Computed values

revPBE run on GeCrTe3, 2D slab, both in-plane lattice constants changed by +4% finished: largest spin moment on one atom = 3.642 μB
r²SCAN run on Sc2InAlO6 (R3, rhombohedral), under biaxial strain of +2% in the (0001) plane, other dimensions fixed finished: mean electron mass = 0.50 electron masses
r²SCAN run on alpha-MoB2 (P6/mmm) finished: lattice constant a = 3.020 Å, lattice constant c = 3.327 Å, density = 7.431 g/cm³, mean distance to the nearest neighbour = 1.966 Å [lab value: a = 3.06, c = 3.12 Å (C32), density 7.99 g/cm³ (hexagonal, theoretical density)]
SevenNet-0 (machine-learned potential) run on Na3ClI2 (P-3m1, trigonal) finished: elastic constant C44 = 9.84 GPa
MS2 run on iron platinum (R-3m, rhombohedral) finished: net moment = 1.61 μB per atom [lab value: FePt (L1_0, P4/mmm): saturation moment per atom 1.7 μB (approximate value, magnetometry)]
r²SCAN run on MnFePtNi5 (Immm, orthorhombic), [001] axis strained uniaxially by +1% finished: net moment = 1.33 μB per atom
PET-MAD-S 1.6 (machine-learned potential) run on YBi2 (Cmce, orthorhombic) finished: volume = 30.5 Å³ per atom
HSEsol run on InSbSe2Te (R3m) finished: computed band gap = 0.54 eV
PBE run on Ba2FeTaO6 (P4/mmm), +1.2% uniaxial strain along [100] (remark: not the ground state) finished: net moment = 0.43 μB per atom
PBE run on Hf4Zr2CN5 (Cm, monoclinic) finished: energy of formation = -1.75 eV per atom
PET-MAD-S 1.6 (machine-learned potential) run on NaLuS2 (R-3m) finished: volume = 21.5 Å³ per atom [lab value: volume 21.69 Å³/atom (300 K, diffraction)]
LDA run on wurtzite CdS (P63mc), -0.8% biaxial strain in the (0001) plane (remark: without LO-TO splitting) finished: top optical phonon = 306 cm⁻¹ [lab value: CdS (F-43m): highest zone-centre phonon 246 cm⁻¹ (film, 4.1 nm, 100 K, in situ resonant Raman)]
PBE run on GaScNAs (P3m1, trigonal) finished: lowest optical phonon at the zone centre (negative if imaginary) = 135.0 cm⁻¹
PET-OMat-S (machine-learned potential) run on GeSi2N4 (P21/m), +2% biaxial strain in the (001) plane finished: volume = 11.6 Å³ per atom
MACE-MPA-0 (machine-learned potential) run on Ta3NbN4 (P3m1, trigonal) finished: volume = 12.7 Å³ per atom
PET-OMat-S+D3(BJ) (machine-learned potential) run on Mo4S5Se3 (P3m1, trigonal), +1.2% biaxial strain parallel to (0001) finished: energy relative to the unstrained cell = 3.858 meV/atom, mean in-plane stress, positive in tension = 2.792 GPa
PBE0@PBE run on CaBi2O4 (Fd-3m, cubic) finished: computed band gap = 3.43 eV
LDA run on In2TeP (Imma, orthorhombic) finished: energy of formation = -0.04 eV per atom
PET-OMat-S (machine-learned potential) run on rock-salt yttrium antimonide finished: longitudinal speed of sound in a polycrystal = 4.152 km/s, transverse speed of sound in a polycrystal = 2.313 km/s, elastic Debye temperature = 247.1 K
rev-vdW-DF2 run on Al3B5N8 (Pmm2, orthorhombic) finished: computed smallest direct gap = 2.643 eV
LDA run on BiSbSe2Te (R3m, rhombohedral), -1.2% biaxial strain parallel to (0001) finished: energy relative to the unstrained cell = 2.251 meV/atom, mean in-plane stress, positive in tension = -1.083 GPa
PBEsol run on EuCo2Al9 (P6/mmm), at 10 GPa finished: largest spin moment on one atom = 6.708 μB
non-SCC DFTB (tight binding) run on α-quartz SiO2 (P3221), -3% uniaxial strain along [1-100] finished: volume = 12.0 Å³ per atom [lab value: unstrained SiO2 (P3221): volume 12.55 Å³/atom (diffraction)]
GLLB-SC run on W3MoSe6Te2 (P3m1, trigonal) finished: mean electron mass = 0.55 electron masses